{"formula": "Cu3NbSe2S2", "sg": "No. 35", "xc": "DFT-HSE06", "calculated band gap [eV]": 2.4}
{"formula": "InGaSb2", "sg": "No. 156", "case": "-1% biaxial strain in the (0001) plane", "xc": "DFT-PBE", "lattice constant a [Å]": 4.488, "lattice constant c [Å]": 7.511, "density [g/cm³]": 5.427, "mean distance to the nearest neighbour [Å]": 2.734, "shortest distance from Sb to its first shell of neighbours [Å]": 2.699, "longest distance from Sb to its first shell of neighbours [Å]": 2.869}
{"formula": "In4Al2P3As3", "sg": "No. 25", "xc": "r2SCAN+D3(BJ)", "mean electron mass [electron masses]": 0.10}
{"formula": "Sr3MgPtO6", "sg": "R-3c", "case": "-2.4% uniaxial strain along [1-100]", "xc": "DFT-PBE", "remark": "doubtful", "mean electron mass [electron masses]": 4.83}
{"formula": "Sc2VS4Cl2", "sg": "No. 139", "xc": "DFT-PBE", "energy of formation [eV per atom]": -1.3}
{"formula": "Al4PAs3", "sg": "Amm2", "case": "-0.8% biaxial strain in the (001) plane", "xc": "GFN1-xTB (tight binding)", "energy relative to the unstrained cell [meV/atom]": 0.754, "mean in-plane stress, positive in tension [GPa]": -0.707}
{"formula": "PbGe", "sg": "P63mc", "case": "on the lattice of SnGe", "xc": "DFT-PBE", "density of states within about 0.2 eV of the Fermi level [states/eV per atom]": 0.121}
{"formula": "SrPbRu2O6", "sg": "P4/mmm", "xc": "DFT (LDA)", "net moment [μB per atom]": 0.1}
{"formula": "ilmenite-type MgSnO3", "sg": "R-3", "xc": "DFT-HSE06", "calculated band gap [eV]": 4.4, "experiment": "MgSnO3 (phase not stated): optical gap 3.38 eV (film, direct allowed, spray-deposited from 1:1 Mg:Sn solution, annealed at 500 C, Tauc plot)"}
{"formula": "L21 AuAgZn2", "xc": "PBEsol+D3(BJ)", "density of states within about 0.2 eV of the Fermi level [states/eV per atom]": 0.242, "mean Fermi velocity [10⁵ m/s]": 14.29}
{"formula": "rutile HfO2", "xc": "DFT-PBE", "volume [Å³ per atom]": 13, "experiment": "HfO2 (P21/c): volume 11.53 Å³/atom (diffraction)"}
{"formula": "SiC", "sg": "P-6m2", "xc": "DFT-PBEsol", "remark": "doubtful: it includes the strain energy of another functional's geometry", "energy relative to the P63mc (form 1) structure [meV/atom]": 1237}